CoPdF4 in Cmmm, +1% (001) biaxial strain; DFT (PBE); cell volume per atom: 13 A^3/atom
LiCe2ZnIn2 in P-6m2; PET-OMat-S (machine-learned potential); cell volume per atom: 24 A^3/atom
MgCdSn2O6 in Pmn21, -1.5% biaxial strain in the (001) plane; DFT (PBEsol); cell volume per atom: 11 A^3/atom
Ga7SbAs8 in Pm; GFN1-xTB (tight binding); cell volume per atom: 25 A^3/atom
gallium(III) phosphide in P6_3/mmc; DFT-LDA; cell volume per atom: 23 A^3/atom [observed: GaP (F-43m): volume 20.24 Å³/atom (diffraction)]
bismuth manganite in R3c; rev-vdW-DF2; cell volume per atom: 12 A^3/atom
HfPd4AuZn2 in R-3m; DFT (PBE); cell volume per atom: 16 A^3/atom
PbCdSe2 in Cm; r2SCAN+rVV10; cell volume per atom: 27 A^3/atom
copper(II) oxide in P4_2/mmc; DFT-LDA; cell volume per atom: 10 A^3/atom [observed: CuO (C2/c): volume 10.13 Å³/atom (diffraction)]
Ta2TiN3 in P-6; DFT (PBE); cell volume per atom: 11 A^3/atom
TaWN2 in Pmm2, +3% biaxial strain in the (010) plane; PET-OMat-S (machine-learned potential); cell volume per atom: 11 A^3/atom
copper in Fm-3m, P = 10 GPa; MEAM (force field); cell volume per atom: 11 A^3/atom [observed: Cu (Fm-3m) at ambient pressure: volume 11.81 Å³/atom (diffraction)]
LuIn2Si in P4/mmm; DFT (PBE); cell volume per atom: 22 A^3/atom
W2MoO9 in Cmmm; DFT (PBE); cell volume per atom: 15 A^3/atom
tetragonal palladium(II) sulfide, P = 6 GPa; r2SCAN meta-GGA; cell volume per atom: 17 A^3/atom [observed: PdS (P42/m) at ambient pressure: volume 17.07 Å³/atom (diffraction)]
ordered Ge0.25Si0.75 in P3m1, P = 0.5 GPa; Tersoff (force field); cell volume per atom: 21 A^3/atom
MoIr in R-3m; DFT (PBE); cell volume per atom: 15 A^3/atom [observed: MoIr (Pmma): volume 14.64 Å³/atom (diffraction)]
Cu2NiSn in Fm-3m; DFT (PBEsol); cell volume per atom: 13 A^3/atom [observed: volume 13.26 Å³/atom (diffraction)]
GeSiO4 in Cmmm, +1% biaxial strain in the (100) plane; rigid-ion Morse (force field); cell volume per atom: 9 A^3/atom
AlVAs2Br2 in I-4m2, +3% biaxial strain in the (001) plane; MACE-MPA-0 (machine-learned potential); cell volume per atom: 24 A^3/atom
ZrWMo in Imma; vdW-DF-C09; cell volume per atom: 18 A^3/atom
ordered Ge0.5Si2.5N4 in I-4; DFT (PBE); cell volume per atom: 10 A^3/atom
D022 TiAl3 in I4/mmm; EAM (force field) (remark: doubtful: it relaxed to a cell whose proportions differ from the given one's by over 8%); cell volume per atom: 17 A^3/atom
Sr2TiN2Br2 in I4/mmm, +1.6% uniaxial strain parallel to [001]; DFT (PBE); cell volume per atom: 22 A^3/atom
Mo6InS8 in R-3; PET-OMat-S (machine-learned potential); cell volume per atom: 19 A^3/atom
Sc2GaY2N5 in I4/mmm, +1% uniaxial strain parallel to [100]; PET-MAD-S 1.6 (machine-learned potential); cell volume per atom: 13 A^3/atom
NdLa in R-3m, +0.75% biaxial strain in the (0001) plane; MACE-MPA-0 (machine-learned potential); cell volume per atom: 37 A^3/atom
ordered Zr0.25Ti0.75N in P4/mmm; DFT (PBE); cell volume per atom: 10 A^3/atom
ordered Sn0.25Ge0.25Si0.5Se2 in P3; DFT (PBE); cell volume per atom: 38 A^3/atom
Ta5FeB4 in P-3m1; DFT (PBE); cell volume per atom: 13 A^3/atom
KMnSnF7 in Cmcm; PBE+U; cell volume per atom: 15 A^3/atom
ordered CdS0.4Se0.2Te0.4 in I-4m2, -1.2% uniaxial strain parallel to [001]; AM05; cell volume per atom: 29 A^3/atom